Simulation summary

GGA-PBEsol predicts that ordered CuGaSe0.5Te1.5 [Cm] (remark: doubtful: it relaxed to a cell whose proportions differ from the given one's by over 8%) has a V/N of 25.6 Å^3/atom.
r2SCAN+D3(BJ) predicts that 6R-TaS2 [R3m] (-0.8% uniaxial strain along [1-100]) has a V/N of 19.1 Å^3/atom. In experiments on unstrained TaS2 (Fmm2), the volume is 35.06 Å³/atom (diffraction).
r2SCAN+SOC predicts that HfN2Ti2 [Immm] has a V/N of 12.3 Å^3/atom.
r²SCAN predicts that CoMnNi3Pt4 [Imm2] has a V/N of 13.3 Å^3/atom.
GFN1-xTB (tight binding) gives CN4Si2 [Aea2] a V/N of 14.3 Å^3/atom.
GGA-PBEsol gives YLuFe2In4 [Amm2] a V/N of 20.3 Å^3/atom.
PET-OMat-S (machine-learned potential) gives Au2GdMg [Fm-3m] a V/N of 21.4 Å^3/atom.
r²SCAN gives Ag2CdPbS3Te [Cm] a V/N of 27.4 Å^3/atom.
GGA-PBEsol predicts that BeTe2Zn [P-4m2] (biaxially strained by +0.75% in the (001) plane) has a V/N of 25.1 Å^3/atom.
GGA-PBEsol gives BaCdO6Sn2 [R32] a V/N of 13.3 Å^3/atom.
GGA-PBEsol gives ordered CuIn0.5Al0.5Se2 [Fmm2] a V/N of 22.7 Å^3/atom.
GGA-PBEsol predicts that Fe2Ga3 [P-3m1] has a V/N of 14.1 Å^3/atom.
r2SCAN+rVV10 gives MoS2Se4Sn2 [P3m1] (pressurized to 3 GPa) a V/N of 21.7 Å^3/atom.
r2SCAN+SOC gives GaPd5Zr [P4/mmm] a V/N of 16.1 Å^3/atom.
GGA-PBEsol gives AlNiTa6 [Pm-3] a V/N of 16.5 Å^3/atom.
SevenNet-l3i5 (machine-learned potential) gives BaNiSn2 [Cmcm] a V/N of 26.9 Å^3/atom.
GGA-PBEsol predicts that Pt4Ni3Ga [I4/mmm] has a V/N of 13.2 Å^3/atom.
vdW-DF3-opt1 predicts that SSbSc2 [R-3m] has a V/N of 20.6 Å^3/atom.
r2SCAN+D3(BJ) gives C3H6NSb [C2/c] (pressurized to 3 GPa) a V/N of 9.9 Å^3/atom. In the lab, C3H6NSb (C2/c) at ambient pressure shows a volume of 12.48 Å³/atom (173 K, diffraction).
GGA-PBEsol predicts that nickel diselenide (NiSe2) [C2/m] (biaxially strained by +1.2% in the (001) plane) has a V/N of 17.4 Å^3/atom. In the lab, unstrained NiSe2 (Pa-3) shows a volume of 17.67 Å³/atom (diffraction).
SevenNet-0 (machine-learned potential) gives Mo4CrSi3 [I4/mcm] a V/N of 14.0 Å^3/atom.
HSE predicts that CrMnReTa4W [Pmm2] has a V/N of 15.5 Å^3/atom.
r²SCAN gives mercury tungstate (HgWO4) [I41/a] a V/N of 13.2 Å^3/atom. Experiment gives HgWO4 (C2/c) a volume of 13.47 Å³/atom (295 K, diffraction).
r²SCAN predicts that AlIn2N3 [P3m1] (uniaxial strain ε = +1.5% along [0001]) has a V/N of 13.9 Å^3/atom.
rev-vdW-DF2 gives OSc2Y2 [P4/mmm] (pressurized to 8 GPa) a V/N of 19.3 Å^3/atom.
PET-OMat-S (machine-learned potential) predicts that AlPd6Sn [Amm2] has a V/N of 15.7 Å^3/atom.
HSE predicts that HfO4V [C2/m] (biaxially strained by +1.6% in the (001) plane) has a V/N of 13.1 Å^3/atom.
PET-OMat-S (machine-learned potential) gives Al2BiIn8P8Sb [Pm] (biaxially strained by -1% in the (010) plane) a V/N of 27.1 Å^3/atom.
WC gives L10 iron platinum [P4/mmm] (pressurized to 2 GPa) a V/N of 13.5 Å^3/atom. Experiment gives FePt (P4/mmm) at ambient pressure a volume of 13.70 Å³/atom (diffraction).
HSE gives wolframite-type nickel molybdate (biaxially strained by -2% in the (001) plane) a V/N of 10.3 Å^3/atom.
r²SCAN gives CuAl8 [I4/mmm] (-1% biaxial strain in the (001) plane) a V/N of 15.1 Å^3/atom.
r²SCAN predicts that HgCd3Te4 [R3m] has a V/N of 35.3 Å^3/atom.